- tetragonal La1 Na1 O1 Se1 (#129): HSE (remark: doubtful: it includes the strain energy of another functional's geometry) formation enthalpy -2.43 eV per atom
- RbBr2 (I4/mmm): r²SCAN+D3(BJ)-ATM+SOC formation enthalpy -1.54 eV per atom
- hexagonal dihafnium sulfide (Hf₂S) (#194), biaxially strained by +1.2% in the (101̄0) plane: r²SCAN min. optical phonon freq. at Γ (imag. as negative) 75.85 1/cm
- tetragonal Hg3 Mg1 S4 (#121): HSE calculated electronic band gap 1.34 eV
- orthorhombic lithium ozonide (LiO₃) (#44): GGA-PBEsol cell volume per atom 9.4 A^3/atom; vs experiment: volume 9.78 Å³/atom (diffraction)
- trigonal As2 Ca2 Sr1 (#164): r²SCAN cell volume per atom 30.7 A^3/atom
- tetragonal Ag1 Ir7 (#123), biaxially strained by -1.5% in the (110) plane: optPBE-vdW cell volume per atom 14.9 A^3/atom
- tetragonal Co1 Mn2 Zn1 (#99), biaxially strained by +0.75% in the (100) plane: GGA-PBEsol (remark: doubtful) cell volume per atom 11.4 A^3/atom